Calculated properties

Crystal  Symmetry  System  Functional  Remark  Result  experiment
KOH  Cmc21  -  r2SCAN+rVV10  -  net spin moment 0.0 μ_B/atom  -
defect chalcopyrite Al2CdTe4  -  -  r2SCAN meta-GGA  -  computed band gap 2.2 eV  -
L12 Ir3Ta  -  -  DFT (PBE)  -  net spin moment 0.0 μ_B/atom  -
GaP containing 5×10¹⁶ magnesium atoms/cm³ at a strain of +0.6%  -  -  VASP (PBEsol)  the next with an even envelope  energy separation to the next level 31.2 meV  -
NiAs-type SeTi(10-10)  -  -  DFT (PBE)  -  surface energy γ 0.8 J/m^2  -
KVTeO5  P-1  -  DD-r2SCANH with spin-orbit coupling  -  difference between the lowest direct and fundamental band gaps (E_dir − Eg) in DD-r2SCANH 0.04 eV  -
SnS–SnSe alloy (10% SnSe) doped with Li to 10^18.55 cm⁻³ and grown at 400 °C at anion share 0.85  -  -  Ours   (r2SCAN)  an upper limit  log10 of the number of compensating elementary charges per cm³ 12  -
Sb dopant in GaN  -  -  HSE06 multiphonon capture (equal parabolas, linear coupling) plus radiative capture  -  log₁₀ of the hole capture constant cp -12.2 cm³/s  -
LiAlS2  F-43m  -  r2SCAN meta-GGA  -  formation enthalpy -1.3 eV/atom  -
NTlZr2 MAX phase  -  -  r2SCAN meta-GGA  -  mass density 9.40 g/cm³; decomposition energy (negative if stable) -27 meV/atom; cohesive energy Ec 5.68 eV/atom; N(EF) 0.44 per eV per atom  density 9.6 g/cm³ (M2AX (211 MAX phase), theoretical density from lattice parameters)
LuN  Fm-3m  -  r2SCAN meta-GGA  -  formation enthalpy -2.1 eV/atom  formation enthalpy -72.2 kcal/mol (NaCl type)
Cu3PS4  #215  -  r2SCAN meta-GGA  -  volume per atom 17 Å^3/atom  Cu3PS4 (Pmn21): volume 17.52 Å³/atom (diffraction)
chalcopyrite AlCuSe2(110)  -  against: water  r2SCAN+rVV10  -  E_vac − E_VBM (semilocal DFT) 5.34 eV; electron affinity χ from a semilocal functional 3.67 eV  -
CsF5Zr  #15  -  r2SCAN meta-GGA  -  volume per atom 20 Å^3/atom  -
NdTe4Tl(001)  #125  against: water  r2SCAN+rVV10  4f levels left out  E_vac − E_VBM (semilocal DFT) 3.64 eV; electron affinity χ from a semilocal functional 3.34 eV  -
CsGeRh(001)  #129  -  DFT (PBE)  -  surface energy γ 0.0 J/m^2  -
NiO6SrTe  #149  neutral O monovacancy  r2SCAN+U  -  total magnetic moment change ΔM upon vacancy formation 2 Bohr magnetons  -
EuF4Mg  #36  -  a learned potential, on slabs that it relaxed and DFT didn't  -  area-weighted surface energy of the Wulff shape (MLIP-relaxed slabs, no DFT relaxation) 0.70 J/m^2; Wulff area fraction of the main facet family from slabs relaxed with a machine-learning potential but not with DFT 30 %; flatness of the equilibrium crystal shape from slabs relaxed with a machine-learning potential rather than DFT 1.48; Wulff shape elongation (MLIP-relaxed slabs, no DFT relaxation) 1.11; Wulff particle sphericity Ψ (surface slabs relaxed by a machine-learning force field, not DFT) 0.89  -
half-Heusler LuPdSb(100)  #216  -  r2SCAN+rVV10  -  work function φ 3.6 eV  -
BaIr  #194  -  DFT (PBE)  -  net spin moment 0.0 μ_B/atom  -
BaCsP7  #11  -  HSE06 hybrid DFT  -  computed minimum direct band gap 2.34 eV  -
CaCsO4P  #173  -  r2SCAN+rVV10  -  net spin moment 0.0 μ_B/atom  -
Al2CO  #26  -  HSE06+D3  -  computed band gap 3.7 eV  -
BaCuN  Cmcm  (110) surface  r2SCAN+rVV10  -  work function φ 1.6 eV  -